Calculated properties

Compound, Symmetry, Theory, Result, measured
ZrMoZn4, F-43m, r2SCAN, cell volume per atom 14.9 Å³/atom, -
CaYAsS, R3m, r2SCAN, cell volume per atom 24.3 Å³/atom, -
Eu3TiO6, Cmc21, r2SCAN, number of 2p electrons per oxygen atom in filled states 4.8; centre of gravity of the occupied O 2p states with respect to the Fermi energy -3.84 eV, -
tetragonal MnFe4B2P, I4/mcm, r2SCAN, volume magnetization μ0M 1.67 T; spin polarisation P(EF) -23 %, "MnFe4B2P (alloy, tetragonal Cr5B3 type, I4/mcm): saturation moment per atom 0.9387 μB (5 K, SQUID magnetometry)"
rhombohedral La8CSe4S3, R-3m, r2SCAN+rVV10, interband part of Im ε(ω) at a photon energy of 0.5 eV 57; interband part of Im ε(ω) at a photon energy of 0.75 eV 36; interband part of Im ε(ω) at a photon energy of 1 eV 15; interband part of Im ε(ω) at a photon energy of 1.25 eV 6.2; interband part of Im ε(ω) at a photon energy of 1.5 eV 3.5; interband part of Im ε(ω) at a photon energy of 2 eV 2.8, -
Sc3RhB7, Cmcm, r2SCAN, average Sc Bader charge 1.58 e; average Rh Bader charge -0.21 e; average B Bader charge -0.65 e, -
orthorhombic SrPdZn3, Cmcm, r2SCAN, bare Drude plasma energy 5.11 eV; lowest principal unscreened plasma frequency 4.39 eV; lowest-energy plasmon 10.82 eV; negative of the ratio of the real to the imaginary part of the permittivity at 633 nm 1.2; solar energy absorption of an opaque layer 25 %; luminous transmittance of a 10 nm thick film 31 %, -
orthorhombic La2AgGa3, Fmmm, r2SCAN, bulk modulus 68 GPa, -
monoclinic La4RuGa, C2/c, r2SCAN, E_form -0.39 eV atom⁻¹, -
Y2TaB6, P6/mmm, r2SCAN, real part of the relative permittivity at 633 nm 6.7; Im(ε) at 633 nm 18, -
rhombohedral La3Mn2Sb3O14, R-3m, r2SCAN+U, pressure derivative of the band gap 5.4 meV/GPa; computed dE_g/d ln V -0.88 eV; computed volume deformation potential of the minimum direct band gap -0.88 eV; logarithmic volume derivative of the magnetic moment 0.03; hydrostatic bulk modulus 163 GPa, -
hexagonal LaRh6GeSi3, P-6m2, r2SCAN, bare Drude plasma energy 3.29 eV; lowest principal unscreened plasma frequency 2.98 eV; lowest-energy plasmon 17.81 eV; solar energy absorption of an opaque layer 46 %; luminous transmittance of a 10 nm thick film 21 %; width of the photon-energy range with hyperbolic dispersion 0.00 eV, -